Ba3Gd4O9 (R3), neutral Gd vacancy (site 3 of 4), 32-atom cell, from the pure elements by r2SCAN (remark: doubtful) => defect formation enthalpy ΔH_f 12.3 eV
SrPd₂Zn (C2/m, monoclinic), neutral Vac_Zn defect (site 2 of 2), 36-atom cell, chemical potentials of the pure elements by HSE06 (remark: doubtful: it includes the strain energy of another functional's geometry) => defect formation enthalpy ΔH_f 1.5 eV
Cs₂PdH₂ (Pnnm, orthorhombic) by HISS+SOC => theoretical lowest direct band-gap energy E_dir 2.695 eV
In3AlAs4 (Pm), neutral As-on-Al antisite (site 2 of 2), 32-atom cell, from the pure elements by HSE06 (remark: doubtful: it includes the strain energy of another functional's geometry) => defect formation enthalpy ΔH_f 2.7 eV
Pb5SnS6 (C2/m), (010) surface, 12.5 Å film by PBEsol => E_vac − E_CBM 3.5 eV
SiSb₄Te₇ (P3̄m1, trigonal), In_Si defect, sublattice concentration 1/4 by MACE-MPA-0 (machine-learned potential) (remark: doubtful: it includes the strain energy of another functional's geometry) => ΔE_sub -1.0 eV
rhodium by r2SCAN => lattice constant a 3.805 Å, ρ 12.41 g/cm³, avg. NN distance r_NN 2.690 Å, minimum nearest-neighbour distance 2.690 Å; vs observed: a = 3.8 Å (fcc), density = 12.4 g/cm³ (cubic)
MgPt5Ag2 (I4/mmm), (100) surface, 7.9 Å film by HSE06 => work function 4.9 eV
stannite copper zinc germanium selenide, Mg_Zn defect, sublattice concentration 1/4 by r2SCAN => lattice constant a 5.616 Å, unit-cell parameter c 11.15 Å, avg. dopant–NN distance (4 neighbors) 2.562 Å, per-atom volume change ΔV/V_0 0.948 %
Ca₂Ir₂InSn₃ (Cm, monoclinic) by HSE12 => density of states N(E) averaged over approximately E_F ± 0.4 eV 0.297 states/eV per atom
HfTa3Si2 (Fmm2) by r2SCAN => lattice constant a 5.085 Å, unit-cell parameter b 8.895 Å, unit-cell parameter c 8.771 Å, ρ 13.02 g/cm³, avg. NN distance r_NN 2.622 Å, minimum nearest-neighbour distance 2.542 Å
MgY₃Ir₂RhZn₂ (Amm2, orthorhombic), (010) surface plane, 12.3 Å slab by r2SCAN => avg. NN distance r_NN 2.693 Å, geometric slab thickness excluding atomic radii 11.13 Å, minimum nearest-neighbour distance 2.544 Å
zinc-blende cadmium sulfide (F4̄3m, cubic), Pd_Cd defect, sublattice concentration 1/16 by TASK => net spin magnetic moment per cell 2 μ_B, maximum local spin moment 0.984 μ_B
ScIrGa2 (P21/m), (001) surface, 14.4 Å film by PBEsol => density of states N(E) averaged over approximately E_F ± 0.2 eV 0.586 states/eV per atom
antiperovskite Ca₃SnO, Ge_Sn defect, sublattice concentration 1/8 by r2SCAN => ΔE_sub 0.4 eV
Li₂PdBr₆ (P3̄1m, trigonal), neutral Liᵢ defect, supercell size: 27 atoms by M05-2X => net spin magnetic moment per cell 1 μ_B, maximum local spin moment 0.160 μ_B
ordered In₀.₇₅Al₀.₂₅Sb (Cm, monoclinic), Sn_Sb defect (site 7 of 8), sublattice concentration 1/16 by HSE06 (remark: doubtful: the k-mesh, or the interpolation on it, may be too coarse) => theoretical largest eigenvalue gap in the neighborhood of the Fermi level 0.432 eV
MgLa2CoC (P4/mmm), Fe substituting for Co, 1 in 6 by r2SCAN => lattice constant a 5.474 Å, unit-cell parameter c 3.659 Å, avg. dopant–NN distance (2 neighbors) 1.827 Å, per-atom volume change ΔV/V_0 -0.015 %
BaCaPb (Pnma), In substituting for Pb, 1 in 8 by vdW-DF2 (remark: doubtful) => net spin magnetic moment per cell 0.261 μ_B, maximum local spin moment 0.036 μ_B
KC₂N₂I (C2/m, monoclinic) by r2SCAN => lattice constant a 7.392 Å, unit-cell parameter b 4.530 Å, unit-cell parameter c 9.042 Å
TaVN (P3m1, trigonal), Bi_Ta defect, sublattice concentration 1/9 by HSE06 => ΔE_sub 4.8 eV
Pb₃Sn₂S₂Se₃ (R3m, rhombohedral), Bi_S defect (next to 6 Pb), sublattice concentration 1/8 by r2SCAN (remark: doubtful) => ΔE_sub 2.2 eV
BaPd2Au (R-3m), (11-20) surface, 11.6 Å film by HISS => work function 3.5 eV
B27-titanium monoboride, (110) surface plane, 4.1 Å slab by PBEsol => density of states N(E) averaged over approximately E_F ± 0.2 eV 0.797 states/eV per atom
silver gallium telluride (P2₁/c, monoclinic) by r2SCAN => V/N 30 Å³ per atom; vs observed: AgGaTe2 (I-42d): volume = 29.51 Å³/atom (diffraction)
tetradymite-type Sb₂SeTe₂, In_Sb defect, sublattice concentration 1/14 by rVV10 => theoretical E_LUMO − E_HOMO 0.197 eV
MnRhSb (F-43m), Si substituting for Sb, 1 in 8 by r2SCAN => lattice constant a 6.059 Å, avg. dopant–NN distance (4 neighbors) 2.481 Å, per-atom volume change ΔV/V_0 -2.044 %
Co₆ZnCd₂Si₃ (Cmmm, orthorhombic) by SevenNet-0 (machine-learned potential) => polycrystalline shear wave velocity 2.687 km s⁻¹, Θ_D (elastic) 387.8 K
Y3Cu4Si4 (C2/m), Ca substituting for Y (12-fold site), 1 in 9 by PBEsol => lattice constant a 7.667 Å, unit-cell parameter b 13.54 Å, unit-cell parameter c 4.099 Å, avg. dopant–NN distance (12 neighbors) 2.948 Å, per-atom volume change ΔV/V_0 0.234 %
Ca₂AgZn₃Sn₄ (C222, orthorhombic) by HSE06 => density of states N(E) averaged over approximately E_F ± 0.4 eV 0.199 states/eV per atom
Mg₂Pd₃Sn₂ (R3m, rhombohedral), (112̄0) surface plane, 9.0 Å slab by r2SCAN => density of states N(E) averaged over approximately E_F ± 0.2 eV 0.398 states/eV per atom
Mg₃Tl₄Al₂ (C2/m, monoclinic) by PBEsol => V/N 23 Å³ per atom